## cubic CuAuSn (110) in F-43m, 6.4-Å-thick slab
TM results
remark: doubtful: it includes the strain energy of another functional's geometry
specific surface energy: 1.06 J/m²

## tetragonal MnAlSi in I4mm
PET-OMat-S (machine-learned potential) results
modulus of rigidity (Hill average): 130.4 GPa
Young's modulus E in the Hill approximation: 314.7 GPa
elastic stiffness coefficient c11: 301.4 GPa
elastic stiffness coefficient c12: 120.2 GPa
elastic stiffness coefficient c13: 117.4 GPa
elastic stiffness coefficient c33: 294.2 GPa

## Li2YO6I in R-3, Te substituting for I, 1 in 4
r2SCAN meta-GGA results
lattice parameter a: 5.152 Å
c-axis lattice parameter: 15.17 Å
mean distance between the dopant and its 6 nearest neighbours: 1.913 Å
atomic volume change ΔΩ/Ω_0: 0.593 %

## Zr3Ta2Ge3 in P63/mcm, Y substituting for Zr, 1 in 12
r²SCAN+rVV10 results
remark: doubtful: it includes the strain energy of another functional's geometry
substitution energy E_sub: 0.14 eV

## trigonal BaZrAs2O8 in P-3, Sn_As center, substituted fraction x = 1/6
r²SCAN+D3(BJ) results
substitution energy E_sub: 2.29 eV

## tetragonal TiTaGe (001) in I4/mmm, 21.2-Å-thick slab
DFT-LDA results
average DOS within approximately ±0.2 eV of the Fermi level: 0.718 states/eV per atom

## Ca2Zn7In in P-4m2, Ni substituting for Zn (site 3 of 5), 3.57% Ni
r2SCAN meta-GGA results
lattice parameter a: 4.189 Å
c-axis lattice parameter: 10.99 Å
mean distance between the dopant and its 4 nearest neighbours: 2.541 Å
atomic volume change ΔΩ/Ω_0: -1.009 %

## ZrPd2Au in I4/mmm, (100) surface, 6.0 Å film
r2SCAN meta-GGA results
work function φ: 4.27 eV

## orthorhombic iron monoboride in Pnma
PET-OMat-S (machine-learned potential) results
volume: 8.0 Å³ per atom
measured: volume 8.23 Å³/atom (300 K, diffraction)

## MoIrAl, (001)-oriented film, thickness ≈ 11 Å, indexed as {10-10} in the underlying hexagonal cell, Ge substituted for the outermost Al
HSE06 hybrid DFT results
calculated energy band gap: 0.00 eV

## orthorhombic YFe2AsP in Fmm2
mBEEF results
average DOS within approximately ±0.4 eV of the Fermi level: 0.411 states/eV per atom

## hexagonal LaScCu4 in P6/mmm, neutral H_i center, cell size N_atoms = 24
HSE06 hybrid DFT results
average DOS within approximately ±0.4 eV of the Fermi level: 0.559 states/eV per atom

## tetragonal SrPtCuAs2 in P4/nmm
GGA-PBEsol results
volume: 19.0 Å³ per atom

## tetragonal HfFePdAl in I-4m2, Cd_Al center, substituted fraction x = 1/8
GGA-PBEsol results
average DOS within approximately ±0.4 eV of the Fermi level: 0.597 states/eV per atom
net spin magnetic moment per cell: 0.000 μ_B
largest local magnetic moment (spin contribution): 1.188 μ_B

## tetragonal BaMnFeAs2 (100) in I-4m2, 3.9-Å-thick slab
GGA-PBEsol results
specific surface energy: 1.09 J/m²

## tetragonal ordered Sr0.5Ca0.5S2 in P4/nbm
SevenNet-l3i5 (machine-learned potential) results
formation energy per atom: -1.36 eV atom⁻¹

## MAX-phase Ti2GaN, Al_Ga center, substituted fraction x = 1/8
HSE06 hybrid DFT results
substitution energy E_sub: 0.15 eV

## Sc8C2N3 in C2/m, (110) surface, 11.0 Å film
HSE06 hybrid DFT results
average DOS within approximately ±0.2 eV of the Fermi level: 0.552 states/eV per atom

## tetragonal La2PtN2 in I4/mmm, P_N center, substituted fraction x = 1/10
r2SCAN meta-GGA results
lattice parameter a: 3.800 Å
c-axis lattice parameter: 12.90 Å
d_avg (doped site to nearest atom): 2.251 Å
atomic volume change ΔΩ/Ω_0: 4.279 %

## cubic Ga8AsN7 in Fm-3m
PET-OMat-S (machine-learned potential) results
volume: 11.0 Å³ per atom

## orthorhombic La2CdZnSbPO2 in I2_12_12_1
GGA-PBEsol results
average bond length from P to its 4 closest atoms: 2.594 Å

## monoclinic ordered Mg0.5Cd0.5Se (010) in Cm, 6.4-Å-thick slab
GGA-PBEsol results
specific surface energy: 0.45 J/m²

## orthorhombic Ag2S3 (100) in Fdd2, 12.0-Å-thick slab
r²SCAN+D4 results
ionisation energy: 5.58 eV

## orthorhombic Mn6GeGa in Amm2
r2SCAN meta-GGA results
average DOS within approximately ±0.4 eV of the Fermi level: 0.633 states/eV per atom
spin polarization near E_F: 14.78 %
largest local magnetic moment (spin contribution): 2.759 μ_B

## tetragonal Ti6CuZn in P4/mmm, neutral V_Ti center (next to 8 Ti and 4 Zn), cell size N_atoms = 32
r2SCAN meta-GGA results
average DOS within approximately ±0.4 eV of the Fermi level: 1.322 states/eV per atom

## rock-salt tin monoselenide
revTPSS results
formation energy per atom: -0.49 eV atom⁻¹
measured: SnSe (Pnma): formation enthalpy -0.466 eV/atom (298 K)

## monoclinic ordered In0.25Al0.25Ga0.5P0.75Sb0.25 in Pm
MACE-MPA-0+D3(BJ) (machine-learned potential) results
polycrystalline P-wave velocity: 5.183 km s⁻¹
isotropic aggregate V_S: 2.702 km s⁻¹
Debye temperature Θ_D from the average sound velocity: 314.1 K

## monoclinic Cr3Pd7 (010) in C2/m, 7.7-Å-thick slab
GGA-PBEsol results
remark: not the ground state
average DOS within approximately ±0.2 eV of the Fermi level: 1.145 states/eV per atom
spin polarization near E_F: 69.90 %
largest local magnetic moment (spin contribution): 3.530 μ_B

## Pt4Ag in I4/m
r2SCAN meta-GGA results
compression modulus: 224 GPa

## monoclinic Ba4SbBr5 in C2/m, Se_Br center (3-fold site), substituted fraction x = 1/15
HSE06 hybrid DFT results
calculated width of the largest electronic gap close to E_F: 1.340 eV
calculated occupied-unoccupied gap: 0.860 eV
net spin magnetic moment per cell: 1 μ_B
largest local magnetic moment (spin contribution): 0.284 μ_B

## tetragonal MgCe2Cu2 (100) in P4/mbm, 3.9-Å-thick slab
GGA-PBEsol results
work function φ: 2.90 eV

## CsMg4As3 in P4/mmm, neutral As vacancy (8-fold site), 32-atom cell
vdW-DF-cx results
calculated occupied-unoccupied gap: 0.000 eV